DFT results

hybrid DFT (HSE06) gives ordered In₀.₅Al₀.₅P₀.₅Sb₀.₅ (Pmm2) (on the lattice of InGaPSb) a computed band gap of 0.92 eV.
DFT (r2SCAN) predicts that MgCdSi2Sb4 (I-4) (remark: doubtful) has an electron effective mass of 0.19 m_e.
In experiments on Na2B2O4 (R-3c), the formation enthalpy is -1958.1 kJ/mol, or -2.5368 eV/atom (298 K). DFT (r2SCAN) predicts that NaBO₂ (I4̄2d) has a formation energy of -2.36 eV/atom.
HSE06+D3 gives Se₅S₃ (P1) a volume of 30.3 Å³/atom.
As measured, C5H3ClN2O2 (P1) has a = 3.76, b = 5.864, c = 7.019 Å (single crystal, 100 K, single-crystal X-ray diffraction, on the paper's own axes). r2SCAN+D3(BJ) predicts that C₅H₃ClN₂O₂ (P1) has a lattice constant b of 5.804 Å, a lattice constant c of 6.999 Å, a density of 1.802 g/cm³, a mean distance to the nearest neighbour of 1.226 Å, a shortest distance from H to its first shell of neighbours of 1.081 Å and a longest distance from H to its first shell of neighbours of 1.084 Å.
DFT (LDA) gives PbTiO₃ (R3m) (on the lattice of PbHfO3) a computed band gap of 2.63 eV.
In the lab, InN (F-43m) shows a highest zone-centre phonon of 457 cm⁻¹ (film, Raman scattering). AM05 gives zinc-blende InN (remark: without LO-TO splitting) a highest zone-center phonon of 450 cm-1.
DFT-PBEsol predicts that ordered Sc₀.₆Ga₀.₂Al₀.₂N (R3m) (-1.5% uniaxial strain along [0001]) has a static dielectric constant of 12.0.
PET-OMat-S (machine-learned potential) gives Ca₄Au₂BiP (P2/m) a formation energy of -0.87 eV/atom.
PET-OMat-S (machine-learned potential) predicts that CsLi₂As (Pmmn) has a volume of 27.4 Å³/atom.
DFT (r2SCAN) predicts that Fr₂K₃I₂Br₃ (C2/m) has a computed band gap of 4.25 eV.
DFT-PBEsol predicts that Pd₃Se₂ (R32) has a density of states within about 0.2 eV of the Fermi level of 0.358 states/eV per atom, a shear modulus (Hill average) of 34.72 GPa, a Young's modulus (Hill average) of 94.11 GPa, an elastic constant C11 of 166.2 GPa, an elastic constant C12 of 109.1 GPa and an elastic constant C13 of 66.92 GPa.
r2SCAN+rVV10 gives ordered WSe₀.₇₅S₀.₂₅Te (Pm) a volume of 22.9 Å³/atom.
DFT (r2SCAN) predicts that Ag4Au2TaNbS8 (P-4m2) (-3% biaxial strain in the (001) plane, other dimensions held) (remark: without LO-TO splitting) has a highest zone-center phonon of 389 cm-1.
HISS gives Cd₃Al₂Te₆ (R3) a computed smallest direct gap of 2.480 eV.
DFT (r2SCAN) gives CoMo (Pm3̄m) (remark: not the ground state; doubtful) a mean Fermi velocity of 5.046 10⁵ m/s.